Simulation summary

compound & space group & case & theory & remark & result & experiment \\
\hline
Nb2P5 & Pnma & +1% biaxial strain in the (001) plane, other dimensions held & SevenNet-0 (machine-learned potential) & - & energy relative to the unstrained cell 2.683 meV/atom; mean in-plane stress, positive in tension 2.629 GPa & - \\
ordered MoSe$_{0.5}$S$_{1.5}$ & P3m1 & -0.8% biaxial strain in the (0001) plane & DFT-LDA & doubtful: it includes the strain energy of another functional's geometry & energy relative to the unstrained cell -3.822 meV/atom & - \\
delafossite CuAlO$_2$ & R$\bar{3}$m & - & WC & - & calculated band gap 2.0 eV & - \\
ordered Mo$_{0.5}$W$_{0.5}$Co$_2$ & F$\bar{4}$3m & - & PET-OMat-S (machine-learned potential) & - & shear modulus (Hill average) 123.6 GPa; Young's modulus (Hill average) 311.1 GPa; elastic constant C11 374.2 GPa; elastic constant C12 134.6 GPa; elastic constant C44 126.2 GPa; Poisson's ratio (Hill average) 0.258 & - \\
NiAl5 & C2/m & +3% biaxial strain in the (001) plane & r2SCAN meta-GGA & - & volume 15 Å³/atom & - \\
NaFeAs & P4/nmm & -2.4% biaxial strain in the (001) plane & DFT (PBE) & doubtful: the average over energy may be far from the value at the Fermi level itself, and can even change the other way & density of states within about 0.2 eV of the Fermi level 0.548 states/eV per atom & - \\
SnGeSe2 & R-3m & -1.2% biaxial strain in the (0001) plane & HSE06 hybrid DFT & - & calculated band gap 0.0 eV & - \\
LaNdBi$_2$ & R$\bar{3}$m & -3% biaxial strain in the (0001) plane & DFT (PBE) & doubtful & density of states within about 0.2 eV of the Fermi level 0.945 states/eV per atom; spin polarisation near the Fermi level 71.47 % & - \\
ferroelectric orthorhombic HfO$_2$ & - & - & DFT (PBEsol) & without LO-TO splitting & top optical phonon 726 cm-1 & HfO2 (P21/c): highest zone-centre phonon = 773 cm⁻¹ (Raman scattering) \\
NdZn$_2$Si$_2$ & I4/mmm & - & DFT (PBEsol) & - & density 6.367 g/cm³; mean distance to the nearest neighbour 2.557 Å; lattice constant a 4.070 Å; lattice constant c 10.43 Å; mean distance from the Zn site to its 4 nearest neighbours 2.489 Å & - \\
KAg$_2$PS$_4$ & I$\bar{4}$2m & - & DFT (PBE) & - & energy of formation -0.5 eV/atom & - \\
Ba$_2$TiTaO$_6$ & P4/mmm & - & revPBE & - & density of states within about 0.2 eV of the Fermi level 0.240 states/eV per atom & - \\
LaPO4 & Cmcm & - & SevenNet-0 (machine-learned potential) & - & energy of formation -2.7 eV/atom & LaPO4 (monoclinic, P21/c): formation enthalpy = -1912.5 kJ/mol (298 K) \\
MoVP$_2$ & Imm2 & on the lattice of NbVP2 & SCAN & - & density of states within about 0.2 eV of the Fermi level 0.543 states/eV per atom; mean Fermi velocity 3.615 10⁵ m/s & - \\
TiSiO$_4$ & P2 & -3.6% uniaxial strain along [010], other dimensions held & rigid-ion Morse (force field) & - & energy relative to the unstrained cell 9.807 meV/atom; uniaxial stress, positive in tension -5.285 GPa & - \\
ordered AlSe$_{0.625}$S$_{0.375}$ & P3m1 & - & PET-OMat-S+D3(BJ) (machine-learned potential) & - & lowest optical phonon at the zone centre (negative if imaginary) 15.80 cm⁻¹ & - \\